Simulation summary

crystal	space group	system	theory	remark	top optical phonon [cm-1]	experiment
ordered Ta$_{1.5}$Nb$_{0.5}$Ni	Fmm2	-	HSE06	without LO-TO splitting	349	-
BeLiVO4	I-4	+1.5% biaxial strain in the (100) plane	r2SCAN	without LO-TO splitting	886	-
Al1 Ca1 S4 Tl1	Cmcm	-	PBEsol	without LO-TO splitting	467	-
Al1 B4 Mo1	P6/mmm	-2.4% uniaxial strain along [1-100]	HSE06	without LO-TO splitting	968	-
ordered ScIn$_{0.5}$Ga$_{0.5}$O$_3$	P$\bar{3}$m1	at 1.5 GPa	PBEsol	without LO-TO splitting	660	-
CsCl-type FeSi	-	-1% biaxial strain in the (110) plane	r2SCAN	without LO-TO splitting	370	unstrained FeSi (cubic B20, P213): highest zone-centre phonon = 436 cm⁻¹ (Raman scattering)
In1 N2 Y1	I4$_1$/amd	-	PET-OMAD-S (machine-learned potential)	without LO-TO splitting	499	-
KLaTi2O6	Imm2	-	LC-ωPBE	without LO-TO splitting	875	-
Co1 In4	I4/mmm	-	HSE12s	without LO-TO splitting	180	-
ReB2-type RuB$_2$	-	-	r2SCAN	without LO-TO splitting	701	-
Br6 Cd1 Na2 Sn1	R3	-	PET-MAD-S 1.6 (machine-learned potential)	without LO-TO splitting	159	-
SnTe	R-3m	-	rVV10	without LO-TO splitting	155	-